{"compound": "Au5Sr", "space_group": "P6/mmm", "method": "r²SCAN", "spectral bandwidth of optical hyperbolicity [eV]": 0.00, "C* (CIE L*C*h)": 12, "CIELAB L*": 82, "a*": 5, "b* color value (+ yellow, − blue)": 11, "minimum plasma frequency over polarization directions [eV]": 5.12}
{"compound": "HfBO", "space_group": "P-3m1", "method": "r²SCAN+rVV10", "ΔHf [eV per atom]": -2.09}
{"compound": "Nb4C3S", "space_group": "P3m1", "method": "r²SCAN", "ΔHf [eV per atom]": -0.78}
{"compound": "PbFCl-type SrBrF", "method": "HSE06", "computed energy band gap [eV]": 6.46}
{"compound": "BeCsI3", "space_group": "Immm", "method": "DD-RSH-CAM with spin-orbit coupling", "computed DD-RSH-CAM minimum direct gap minus fundamental gap [eV]": 0.00}
{"compound": "SiClF2", "space_group": "P-1", "method": "r²SCAN+rVV10 with independent particles and HSE06's gap, at 589 nm", "optical birefringence at λ = 589 nm (provided ħω is below the direct bandgap)": 0.243, "refractive index n at 589 nm (below the direct band gap)": 1.71}
{"compound": "RuFeP4", "space_group": "P21/c", "method": "r²SCAN, of the electrons alone", "index of refraction": 4.322, "Δn": 0.428}
{"compound": "BaNaP", "space_group": "P-62m", "method": "r²SCAN+rVV10", "static dielectric constant ε0 in the Fröhlich polaron model": 17.5}
{"compound": "TiNaCsSe3", "space_group": "Cmcm", "method": "r²SCAN+rVV10", "density [g/cc]": 4.10, "E_compound − E_competing phases [meV atom⁻¹]": 11, "cohesive energy (E_coh) [eV per atom]": 3.91}
{"compound": "YLiO2", "space_group": "R-3m", "method": "r²SCAN", "volume per atom [Å³ per atom]": 12.2, "measured": "YLiO2 (P21/c): volume = 12.87 Å³/atom (diffraction)"}
{"compound": "NbP", "space_group": "P63/mmc", "method": "r²SCAN", "net magnetic moment μ [μ_B/atom]": 0.00}
{"compound": "In3Ta3O12B2", "space_group": "P31m", "method": "r²SCAN", "volume per atom [Å³ per atom]": 13.4}
{"compound": "SrF", "space_group": "P4/nmm", "method": "vdW-DF3-opt2", "ΔHf [eV per atom]": -3.03}
{"compound": "ZnKSb", "space_group": "P4/nmm", "method": "HSE06+D3", "ΔHf [eV per atom]": -0.45}
{"compound": "LiBaAgS2", "space_group": "P3m1", "method": "G0W0@r²SCAN (with r²SCAN's spin-orbit coupling added)", "computed direct bandgap Eg,dir (G0W0 with SOC) [eV]": 2.88, "smallest vertical gap minus band gap by single-shot GW including spin-orbit effects [eV]": 0.00}
{"compound": "TlF", "space_group": "Pbcm", "method": "r²SCAN+rVV10", "density [g/cc]": 9.07, "E_compound − E_competing phases [meV atom⁻¹]": -239, "cohesive energy (E_coh) [eV per atom]": 3.51, "measured": "density = 8.36 g/cm³ (293 K), cohesive energy = 582 kJ/mol (heats of formation)"}
{"compound": "In2Pd2Mg", "space_group": "P-3m1", "method": "r²SCAN", "ΔHf [eV per atom]": -0.62}
{"compound": "Al2IrLi", "space_group": "Fm-3m", "method": "r²SCAN", "phonon-limited resistivity at 300 K along the most conductive direction (r2SCAN) [μΩ cm]": 9.90, "ratio of the largest to the smallest principal resistivity calculated with r2SCAN": 1, "electrical resistivity due to phonon scattering at 77 K, calculated with Ziman's formula and the r2SCAN functional [μΩ cm]": 1.45, "temperature coefficient of the phonon-limited resistivity at 300 K in r2SCAN [% per K]": 0.38, "Drude momentum relaxation time at T = 300 K calculated with r²SCAN [fs]": 9.4, "r2SCAN plasma frequency [eV]": 7.25}
{"compound": "V2HgO6", "space_group": "C2/m", "method": "r²SCAN+rVV10", "pressure coefficient of the mean refractive index [10⁻³ per GPa]": 26.98, "maximum stress-optic coefficient [per TPa]": 30.37, "max. AOFM for longitudinal acoustic waves [10⁻¹⁵ s³/kg]": 118.21, "max. Brillouin FOM (n⁷p²/ρv) [10⁻⁹ m² s/kg]": 2210}
{"compound": "CaB3C3", "space_group": "P-62m", "method": "PBEsol", "ΔHf [eV per atom]": -0.12}
{"compound": "Cu5Li18Cl15", "space_group": "Amm2", "method": "optB86b-vdW", "density [g/cc]": 2.65, "E_compound − E_competing phases [meV atom⁻¹]": 39, "DOS at EF [per eV per atom]": 0.07}
{"compound": "CdP4", "space_group": "P21/c", "method": "r²SCAN", "clamped-ion permittivity ε∞ computed with the r2SCAN functional": 11.29}
{"compound": "GaInS3", "space_group": "R3m", "method": "r²SCAN+rVV10", "highest hole effective mass in any crystal direction [m₀]": 26.75, "splitting between the top two valence bands at the VBM [eV]": 0.27, "smallest vertical gap to the next band up among states near the conduction band edge [eV]": 2.08, "minimum splitting between the top two valence bands near the VBM [eV]": 0.00, "energy separation between the CBM and the opposite-spin conduction band edge [eV]": 0.00, "energy separation between the VBM and the opposite-spin valence band edge [eV]": 0.00}
{"compound": "Ba6AgInN2", "space_group": "Cm", "method": "r²SCAN", "volume per atom [Å³ per atom]": 35.7}
{"compound": "RbNaTa2O6", "space_group": "R3m", "method": "r²SCAN", "clamped-ion permittivity ε∞ computed with the r2SCAN functional": 4.75}
{"compound": "Bi2MoZr6", "space_group": "P-62m", "method": "PBEsol", "net magnetic moment μ [μ_B/atom]": 0.00}
{"compound": "MgPt4Al4", "space_group": "R-3m", "method": "PBE", "volume per atom [Å³ per atom]": 15.9}
{"compound": "AgYS2", "space_group": "I41/amd", "method": "HSE06", "net magnetic moment μ [μ_B/atom]": 0.00}
{"compound": "LiIrSn4", "space_group": "I4/mcm", "method": "r²SCAN", "ΔHf [eV per atom]": -0.28}
{"compound": "HgICl", "space_group": "Pmmn", "method": "r²SCAN+D4", "minimum splitting between the top two valence bands near the VBM [eV]": 0.32, "smallest principal effective mass of holes [m₀]": 0.47, "highest hole effective mass in any crystal direction [m₀]": 8.55, "splitting between the top two valence bands at the VBM [eV]": 0.45, "mean in-plane effective mass of electrons me* [m₀]": 0.23}
{"compound": "Cr2NiSe3S", "space_group": "Cm", "method": "r²SCAN", "maximum magnetic moment on an individual atom [Bohr magnetons]": 2.79, "net magnetization [T]": 0.00, "ferromagnetic stabilization energy relative to the lowest competing magnetic order [meV per magnetic atom]": -40}
{"compound": "Lu3Sr2As3", "space_group": "I4/mmm", "method": "r²SCAN+rVV10", "volume per atom [Å³ per atom]": 30.0}